Simulation summary

Compound	Space group	System	Functional	Remark	Result	experimental value
orthorhombic SnGa2ZnSr	Imm2, No. 44	neutral vacancy on the gallium sublattice (VGa) (5-fold site), 25-atom supercell, elemental reference states	HSE06 hybrid DFT	doubtful: it includes the strain energy of another functional's geometry	E_f 1.08 eV	-
orthorhombic HgCu2SiS2Te2	Fmm2, No. 42	-	MS0	doubtful: the gap is so narrow that the bands may be crossed or inverted	computed energy gap 0.14 eV	-
trigonal Ge11Si	P31m, No. 157	neutral interstitial lithium atom (Li_i), 72-atom cell, Ge-rich growth conditions	DFT (PBEsol)	-	E_f -0.09 eV	-
D022 Al3Ti	-	indium replacing titanium (InTi), on 1 of 16 sublattice sites	vdW-DF3-opt1	-	N(E) within ~0.4 eV of EF 0.456 states/eV per atom	-
monoclinic Hg2CdSTe2	Cm, No. 8	magnesium replacing cadmium (MgCd), on 1 of 6 sublattice sites	M06-SX	-	computed widest gap in the density of states around EF 0.975 eV; computed gap between the highest occupied and lowest unoccupied levels 0.975 eV	-
orthorhombic MoVTa	Imma, No. 74	-	DFT (PBEsol)	-	bulk modulus 234 GPa	-
orthorhombic Ag2ClBr	Fmm2, No. 42	(0 1 0) facet, t_film = 5.9 Å	r2SCAN meta-GGA	-	E_vac − E_CBM 3.84 eV	-
monoclinic Sn2Zr2S7Se	Pm, No. 6	neutral vacancy on the sulfur sublattice (VS) (site 5 of 5), calculated in a cell of 24 atoms	HSE06+D3(BJ)	-	computed widest gap in the density of states around EF 1.075 eV; computed gap between the highest occupied and lowest unoccupied levels 1.075 eV	-
Ba2CoGe2O7	P-421m	-	r2SCAN meta-GGA	-	lattice parameter a 8.386 Å; c-axis lattice parameter 5.563 Å	a = 8.41, c = 5.537 Å (tetragonal, isostructural to Ba2CuGe2O7, single crystal, 10 K, neutron diffraction)
hexagonal Al2InC	P63/mmc, No. 194	-	r2SCAN meta-GGA	-	bulk modulus 109 GPa	-
monoclinic TiSiO4	P21/c, No. 14	(0 0 1) facet, t_film = 9.5 Å	HSE06 hybrid DFT	-	surface energy 1.13 J/m2	-
TiZrI4	-	tantalum replacing zirconium (TaZr) in a sheet, on 1 of 6 sublattice sites	r2SCAN meta-GGA	-	total spin moment ms of the cell 1 μ_B; maximum site-projected spin moment 1.407 μ_B	-
cubic InSc3O	Pm-3m, No. 221	neutral vacancy on the indium sublattice (VIn), calculated in a cell of 35 atoms	HSE06 hybrid DFT	-	N(E) within ~0.4 eV of EF 0.534 states/eV per atom	-
FeNi7	P4/mmm	neutral Ni vacancy (site 1 of 3), 32-atom cell, Ni-rich	SevenNet-0 (machine-learned potential)	-	E_f 1.22 eV	-
monoclinic PtSeO3	P21/m, No. 11	-	HSE06 hybrid DFT	-	computed energy gap 3.24 eV	-
Ag2Cu3Al2	R3m	neutral C interstitial, 28-atom cell	r2SCAN meta-GGA	-	N(E) within ~0.4 eV of EF 0.291 states/eV per atom	-